Calculated properties

CuGaO2 (R3m), +0.5% uniaxial strain along [1-100]
functional: DFT (PBEsol)
V/N: 11.9 Å³/atom
experiment: unstrained CuGaO2 (R-3m): volume = 11.32 Å³/atom (diffraction)

Se₆Sn₂V, 2D sheet, both in-plane lattice constants changed by +1.5%
functional: DFT (r2SCAN)
work function Φ: 5.99 eV

GaIn3N4 (P3m1)
functional: DFT (PBEsol)
V/N: 14.5 Å³/atom

AlGaIn₂O₆ (P6̄m2, No. 187)
functional: DFT (PBE)
theoretical band gap E_g: 1.90 eV

Co₂IrSi₆ (P3̄m1, No. 164)
functional: PET-OMat-S (machine-learned potential)
E_form: -0.45 eV atom⁻¹

Co₃Ni₅Si₈ (Pm, No. 6), [001] axis strained uniaxially by +2%
functional: LAK
mean density of states in a window of roughly ±0.4 eV centred on E_F: 0.320 states/eV per atom

GaIn₄P₅ (Imm2, No. 44), at a pressure of 0.5 GPa
functional: PBE0@PBE
theoretical band gap E_g: 2.17 eV
experiment: Ga0.2In0.8P (alloy, F-43m) at ambient pressure: band gap = 1.54 eV (single crystal, 300 K, direct, absorption)

PtPd2NiGe4 (Pm), -1.5% uniaxial strain along [100]
functional: DFT (PBE)
unit cell dimension a: 5.600 Å
unit cell dimension b: 3.662 Å
lattice parameter c: 6.219 Å
density ρ: 9.860 g/cm^3
mean nearest-neighbor separation: 2.465 Å
minimum distance from Pt to its nearest neighbors: 2.484 Å

MoSe₂Te₂W (P3m1, No. 156), shear strain of +4.5% between the [112̄0] and [0001] directions
functional: PBE+D3(BJ)
theoretical band gap E_g: 0.60 eV

zinc-blende NSc
functional: DFT (PBEsol)
ε_∞ (isotropic average): 6.752
n_avg (long-wavelength limit, mean over directions): 2.598
birefringence (n_e − n_o): 0.000
experiment: NSc (Fm-3m): electronic permittivity = 8.3 (film, spectroscopic ellipsometry), refractive index = 2.46

NbP₂Ta (Imm2, No. 44), [100] axis strained uniaxially by +1%
functional: DFT (PBE)
remark: doubtful: the k-mesh, or the interpolation on it, may be too coarse; without LO-TO splitting
top zone-centre optical mode: 392 cm⁻¹

HfNb₂O₈Zr (Pmm2, No. 25)
functional: MACE-MPA-0 (machine-learned potential)
V/N: 11.2 Å³/atom

rutile (O₂Ti)
functional: DFT (LDA)
V/N: 10.1 Å³/atom
experiment: volume = 10.41 Å³/atom (diffraction)

Hf₂IrSi₄Ti (Pm, No. 6)
functional: PET-OMAD-S (machine-learned potential)
lowest ω_opt(Γ) (< 0 if imaginary): 70.53 cm⁻¹

AlO₈Sc₃Zn₂ (R3̄m, No. 166), cell parameters taken from Zn₂Ga₃AlO₈
functional: DFT (PBEsol)
mean nearest-neighbor separation: 1.928 Å
average distance from the Sc site to its 6 nearest neighbors: 2.033 Å

WZ InP
functional: PET-OMat-S+D3(BJ) (machine-learned potential)
V/N: 25.6 Å³/atom
experiment: InP (F-43m): volume = 25.41 Å³/atom (diffraction)

Cd₆STe₅ (Cm, No. 8)
functional: WC
electron effective mass m*: 0.05 m_e

InAuO (P4/mmm)
functional: DFT (PBEsol)
remark: without LO-TO splitting
top zone-centre optical mode: 282 cm⁻¹

GeHfO₈Ti₂ (Imm2, No. 44), cell parameters taken from HfSn₂GeO₈
functional: PBE+U
orientationally averaged effective hole mass (harmonic average): 2.028 m_e

CrHfN₄Ti₂ (Pmmm, No. 47), ε_biax = +2% in the (001) plane
functional: rVV10
theoretical band gap E_g: 0.00 eV

Al₂LaO₆Y (R32, No. 155), ε_biax = +1.2% in the (0001) plane
functional: MACE-MPA-0 (machine-learned potential)
V/N: 11.0 Å³/atom

Zr3Si3N8 (Pm)
functional: MACE-MPA-0+D3(BJ) (machine-learned potential)
Hill shear modulus: 19.42 GPa
Hill-averaged Young's modulus: 55.43 GPa
ν (Hill average): 0.427
polycrystalline longitudinal sound velocity: 6.084 km s⁻¹
isotropic aggregate V_S: 2.171 km s⁻¹
elastic Debye temperature θ_D: 308.2 K

AuIn₄ (Ccce, No. 68), ε_biax = -2% in the (010) plane
functional: DFT (LDA)
mean density of states in a window of roughly ±0.2 eV centred on E_F: 0.413 states/eV per atom

Zr4InAlC2 (P-6m2)
functional: PET-OMat-S (machine-learned potential)
E_form: -0.72 eV atom⁻¹

Ga2Al2N3P (Pm)
functional: DFT (PBEsol)
E_form: -0.69 eV atom⁻¹

AlInN₂ (R3m, No. 160), cell parameters taken from InGaN₂
functional: MS2
electron effective mass m*: 0.12 m_e

CdNa₂Sn (P6₃/mmc, No. 194)
functional: MACE-MPA-0 (machine-learned potential)
remark: without LO-TO splitting
top zone-centre optical mode: 166 cm⁻¹

MgCdZn2O4 (C2), Amm2 order
functional: DFT (LDA)
V/N: 13.1 Å³/atom

lonsdaleite (C), ε_biax = +1% in the (0001) plane
functional: DFT (PBEsol)
unit cell dimension a: 2.523 Å
lattice parameter c: 4.159 Å
density ρ: 3.480 g/cm^3
mean nearest-neighbor separation: 1.547 Å
minimum distance from C to its nearest neighbors: 1.547 Å
maximum distance from C to its first-shell neighbors: 1.558 Å
experiment: unstrained C (P63/mmc): a = 2.518, c = 4.183 Å (polycrystal, XRD Rietveld refinement); unstrained C (graphite, P63/mmc): density = 2.267 g/cm³ (288 K, natural mineral)

CdHgTe2 (Cm)
functional: DFT (r2SCAN)
Hill shear modulus: 13.79 GPa
Hill-averaged Young's modulus: 37.11 GPa
ν (Hill average): 0.346
polycrystalline longitudinal sound velocity: 2.963 km s⁻¹
isotropic aggregate V_S: 1.438 km s⁻¹

Al₄As₂PSb (I4̄, No. 82), ε_biax = +2.4% in the (001) plane
functional: PBE+D3(BJ)
theoretical band gap E_g: 0.91 eV

MgZnO2 (P3m1), P3m1 order with 25% unlike pairs
functional: DFT (PBE)
E_form: -2.05 eV atom⁻¹